First-principles data

Q: What does HSE06 give for Ag2Au (space group I4/mmm)?
A: The minimum optical phonon frequency ω_min at the Γ point (imaginary modes negative) is 75.12 1/cm.

Q: What does SOGGA give for Al₂MgSe₄ (space group I4̄, No. 82)?
A: The minimum optical phonon frequency ω_min at the Γ point (imaginary modes negative) is 77.86 1/cm, the ⟨ε∞⟩ is 5.840, the static refractive index n(0) averaged over directions is 2.417 and the birefringence (ne − no) is 0.036.

Task: estimate the LDA result for S₃Se₃SnW₂ (space group Cm, No. 8) (remark: doubtful).
Answer: harmonic mean of the directional hole effective masses 0.784 m0

Task: estimate the PBEsol result for MgH4O2I2 (space group C2/m).
Answer: static k value 5.9

Task: estimate the HSE06 result for Ba₂LaNbO₆ (space group C2/m, No. 12) (uniaxially strained by -1% along [010]).
Answer: computed direct band gap 4.685 eV

Q: What does HSE06 give for AlB2N3 (space group P-4m2)?
A: The mean atomic volume is 7.2 Å^3/atom.

Q: What does PET-OMat-S (machine-learned potential) give for CoTe₄Zn₃ (space group P4̄2m, No. 111)?
A: The Debye temperature (elastic) is 209.7 K.

In the lab, AgTi (P4/nmm) shows a formation enthalpy of -3.199 kJ/mol (powder, direct synthesis calorimetry).
Q: What does LDA give for gamma-CuTi-type AgTi?
A: The ΔHf is -0.09 eV atom⁻¹.

Q: What does PBEsol give for GaMgRh₂ (space group Fm3̄m, No. 225)?
A: The bulk modulus B is 176 GPa.

Q: What does LDA give for pyrite-type Ir₃Te₈ (space group R3̄, No. 148) (remark: doubtful: it includes the strain energy of another functional's geometry)?
A: The ΔHf is -0.23 eV atom⁻¹.

Task: estimate the HSE06 result for MoTi₂Zn (space group Fm3̄m, No. 225).
Answer: computed Eg 0.00 eV

Q: What does PET-OMat-S (machine-learned potential) give for CuTiW (space group P4/nmm, No. 129)?
A: The bulk modulus B is 177 GPa.

Q: What does PBEsol give for chalcopyrite MgSiN2 (space group I-42d)?
A: The ΔHf is -1.25 eV atom⁻¹.

Q: What does PBEsol give for BaPdAlGa (space group R3m) (on the lattice of BaPdZnGa) (remark: doubtful)?
A: The intraband plasma energy for polarisation parallel to the c axis is 3.061 eV and the ρ0 × λ (∥ c) is 16.52 10⁻¹⁶ Ω m².

Task: estimate the vdW-DF-C09 result for Cu3Ni (space group R-3m) (remark: doubtful: it includes the strain energy of another functional's geometry).
Answer: ΔHf 0.04 eV atom⁻¹

Task: estimate the PBEsol result for BrSb₂ScSe₄ (space group C2/m, No. 12) (remark: doubtful).
Answer: ⟨ε∞⟩ 11.98 and static refractive index n(0) averaged over directions 3.461

Task: estimate the optB86b-vdW result for RuZnZr (space group P6̄2m, No. 189).
Answer: mean atomic volume 16.5 Å^3/atom

Task: estimate the PBEsol+D3(BJ) result for Cd₄HgSeTe₄ (space group R3m, No. 160) (remark: doubtful: it includes the strain energy of another functional's geometry).
Answer: ΔHf -0.24 eV atom⁻¹

Q: What does r2SCAN give for CsO₂RbZn (space group I4mm, No. 107)?
A: The ΔHf is -1.39 eV atom⁻¹.

Task: estimate the WC result for H₆PdPt (space group R3̄, No. 148).
Answer: ΔHf -0.02 eV atom⁻¹

Task: estimate the HSE06 result for Ag₄Hg (space group Immm, No. 71).
Answer: electronic density of states near the Fermi level (within about 0.2 eV) 0.222 states/eV per atom

Q: What does r2SCAN give for CoFI (space group P2₁/m, No. 11)?
A: The computed Eg is 0.75 eV.

Task: estimate the PBEsol result for AlB2-type titanium diboride ((101̄0) biaxial strain, ε∥ = +2.4%, ε⊥ = 0).
Answer: minimum optical phonon frequency ω_min at the Γ point (imaginary modes negative) 477.5 1/cm

Q: What does HSE06 give for CdZr₂ (space group P6₃/mmc, No. 194)?
A: The ΔHf is 0.02 eV atom⁻¹.